DFT results

We ran r2SCAN+rVV10 on Na$_3$Bi (P$\bar{3}$c1) and found that its formation enthalpy is -0.50 eV/atom. When Na3Bi (P63/mmc) is measured, the formation enthalpy is -180 kJ/mol (powder, experimental enthalpy quoted from thermochemical tables). When LiMn$_3$Ti$_2$O$_{10}$ (P1) is calculated with r2SCAN+U, the formation enthalpy is -2.41 eV/atom. When Zr$_5$Al$_3$N (P6$_3$/mcm) is calculated with DFT (r2SCAN), the formation enthalpy is -0.80 eV/atom. When ZrCo$_3$Ge$_2$ (C2/m) is calculated with DFT (r2SCAN), the formation enthalpy is -0.33 eV/atom. We ran DFT (r2SCAN) on CaAu$_3$Ge (I4mm) and found that its formation enthalpy is -0.47 eV/atom. When ZrWCr (Imma) is calculated with DFT (r2SCAN), the formation enthalpy is 0.03 eV/atom. When PdSi$_2$ (Cmce) is calculated with DFT (r2SCAN), the formation enthalpy is -0.12 eV/atom. When SrCaPd$_2$In$_4$ (Amm2) is calculated with DFT (r2SCAN), the formation enthalpy is -0.70 eV/atom. When Hf$_3$Ti$_2$Bi$_4$ (C2/m) is calculated with DFT (r2SCAN), the formation enthalpy is -0.16 eV/atom. When CuPd$_2$O$_4$ (Fd$\bar{3}$m) is calculated with DFT (r2SCAN), the formation enthalpy is -0.49 eV/atom. We ran DFT (r2SCAN) on Fe$_2$PtCu (Pmmn) and found that its formation enthalpy is -0.12 eV/atom. We ran DFT (r2SCAN) on Ti$_3$CrIr$_2$ (Cmmm) and found that its formation enthalpy is -0.73 eV/atom. We ran DFT (r2SCAN) on CaY$_2$SnO$_6$ (R3) and found that its formation enthalpy is -3.13 eV/atom. We ran DFT (r2SCAN) on Ba$_5$Ru$_2$O$_9$Cl$_2$ (P6$_3$/mmc) and found that its formation enthalpy is -2.41 eV/atom. When Zn2Ga12Al5 (C2/m) is calculated with DFT (r2SCAN), the formation enthalpy is 0.13 eV/atom. We ran DFT (r2SCAN) on YRh$_6$Ge$_4$ (P$\bar{6}$m2) and found that its formation enthalpy is -0.78 eV/atom. We ran DFT (r2SCAN) on KPdCmO$_3$ (C2/m) and found that its formation enthalpy is -2.09 eV/atom. We ran DFT (r2SCAN) on Nb$_9$O$_{21}$(PO$_4$) (C2) and found that its formation enthalpy is -2.86 eV/atom. When Ca$_3$Cu$_7$Ge$_4$ (Imm2) is calculated with DFT (r2SCAN), the formation enthalpy is -0.31 eV/atom. When Zr$_4$CSe$_5$ (C2/m) is calculated with DFT (r2SCAN), the formation enthalpy is -1.44 eV/atom. We ran DFT (r2SCAN) on LiTl (Pm$\bar{3}$m) and found that its formation enthalpy is -0.25 eV/atom. In the lab, it shows a formation enthalpy of -53.6 kJ/mol (β-brass type, 298 K). When VRuP (P21/m) is calculated with DFT (r2SCAN), the formation enthalpy is -0.76 eV/atom. We ran r2SCAN+rVV10 on WMoSe$_4$ (P$\bar{3}$m1) and found that its formation enthalpy is -0.68 eV/atom. When hollandite-type KIr$_4$O$_8$ (I4/m) is calculated with DFT (r2SCAN), the formation enthalpy is -1.00 eV/atom. We ran DFT (r2SCAN) on Mn2Al3Si2 (Cm) and found that its formation enthalpy is -0.15 eV/atom. We ran DFT (r2SCAN) on Mg$_4$Pd$_2$Zn$_3$ (P$\bar{3}$m1) and found that its formation enthalpy is -0.37 eV/atom. When NaLi$_3$Pb$_2$O$_6$ (C2/m) is calculated with DFT (r2SCAN), the formation enthalpy is -1.54 eV/atom. When Li$_3$CdF$_6$ (R3) is calculated with DFT (r2SCAN), the formation enthalpy is -2.57 eV/atom. When Sr$_3$Mg$_7$Ag$_2$ (R$\bar{3}$m) is calculated with DFT (r2SCAN), the formation enthalpy is -0.14 eV/atom. When CaSbF$_5$ (Cc) is calculated with DFT (r2SCAN), the formation enthalpy is -3.18 eV/atom. When Mg$_5$Rh$_4$Cu (P4/mmm) is calculated with DFT (r2SCAN), the formation enthalpy is -0.41 eV/atom. When C$_{16}$H$_{24}$N$_6$O$_{22}$ (P$\bar{1}$) is calculated with r2SCAN+rVV10, the formation enthalpy is -0.77 eV/atom.